Calculated properties

1. InGaAl₂P₄ in P4̄m2, No. 115, Bi incorporated on the P sublattice (BiP) (next to 2 Al and 2 Ga), x_Bi = 6.25%: PBE0@PBE computed largest gap near EF 2.365 eV, computed HOMO-LUMO energy gap ΔEHL 2.365 eV
2. Si₃As₄ in P4̄3m, No. 215, neutral vacant Si site (VSi), 28-atom supercell: HSE06 computed largest gap near EF 0.864 eV, computed HOMO-LUMO energy gap ΔEHL 0.864 eV
3. CuGaI₄ in I4̄, No. 82, neutral vacant Cu site (VCu), 30-atom supercell: PBEsol+D3(BJ) computed largest gap near EF 1.915 eV, computed HOMO-LUMO energy gap ΔEHL 0.000 eV
4. zinc-blende cadmium telluride in F4̄3m, No. 216, Sb incorporated on the Cd sublattice (SbCd), substitution level 1/16: PBEsol computed largest gap near EF 0.743 eV, computed HOMO-LUMO energy gap ΔEHL 0.000 eV; vs lab value: undoped CdTe (cubic, F-43m): band gap 1.45 eV
5. SnGeS₃Se in P1, No. 1, Cl incorporated on the S sublattice (ClS) (site 1 of 3), substitution level 1/18: r²SCAN computed largest gap near EF 0.750 eV, computed HOMO-LUMO energy gap ΔEHL 0.715 eV
6. aluminum nitride, neutral vacant N site (VN) in a sheet, 32-atom supercell: optB88-vdW computed largest gap near EF 2.781 eV, computed HOMO-LUMO energy gap ΔEHL 0.120 eV
7. HfSSe in P2/m: r²SCAN computed largest gap near EF 0.703 eV, computed HOMO-LUMO energy gap ΔEHL 0.703 eV
8. NaInO2 in R-3m, neutral Na vacancy, 28-atom cell: r²SCAN computed largest gap near EF 2.738 eV, computed HOMO-LUMO energy gap ΔEHL 0.000 eV; vs lab value: undoped NaInO2 (R-3m): band gap 3.9 eV (powder)
9. In₄Se₃S in P3m1, No. 156: HSE06@PBE computed largest gap near EF 0.994 eV, computed HOMO-LUMO energy gap ΔEHL 0.994 eV
10. Mg₄ZnO₅ in R3̄m, No. 166, In incorporated on the Zn sublattice (InZn), substitution level 1/4: HSE03 computed largest gap near EF 3.760 eV, computed HOMO-LUMO energy gap ΔEHL 0.000 eV
11. TlScS₂ in P6₃/mmc, No. 194, Sn incorporated on the Sc sublattice (SnSc), (0001)-oriented, in-plane biaxial strain of +1%, 1 of 8 sites doped: HSE03 (remark: doubtful) computed largest gap near EF 0.377 eV, net μ_spin per cell 0.500 μ_B, maximum site-projected spin moment 0.095 μ_B; vs lab value: undoped TlScS2 (P63/mmc): band gap 1.51 eV (optical)
12. Sn₂S₃Se in C2/m, No. 12, As incorporated on the S sublattice (AsS) (site 2 of 3), x_As = 8.33%: PBE+D3(BJ) computed largest gap near EF 0.249 eV, computed HOMO-LUMO energy gap ΔEHL 0.000 eV
13. GeBi₂Se₄ in R3m, No. 160: r2SCANh computed largest gap near EF 0.621 eV, computed HOMO-LUMO energy gap ΔEHL 0.621 eV
14. disilicon dinitride oxide in Cmc2₁, No. 36: TPSS computed largest gap near EF 5.142 eV, computed HOMO-LUMO energy gap ΔEHL 5.142 eV
15. rutile-type ZrO2 in P42/mnm: HSE06@PBE computed largest gap near EF 5.606 eV, computed HOMO-LUMO energy gap ΔEHL 5.606 eV; vs lab value: ZrO2 (phase not stated): band gap 5.6 eV (nominal reported gap)
16. Ga3Al3P5As in Pmm2, Sn substituting for P (site 1 of 3), 1 in 10: LAK computed largest gap near EF 0.759 eV, computed HOMO-LUMO energy gap ΔEHL 0.000 eV